Cr2(SO4)3 (R-3) was studied in AM05, where its volume equals 12.6 A^3/atom. Experiment gives it a volume of 12.30 Å³/atom (diffraction).
Within PBE+D3, Ni2Si (Pnma) is found to have a heat of formation of -0.63 eV per atom. In the lab, Ni2Si (Pnma) shows a formation enthalpy of -34.1 kcal/mol, or -0.493 eV/atom (orthorhombic, 298 K).
PrLuSe3 (Cmcm) was studied in AM05, where its heat of formation equals -1.84 eV per atom.
PtHg (P4/mmm) was studied in r²SCAN+rVV10, where its binding energy per atom relative to free atoms equals 3.48 eV per atom.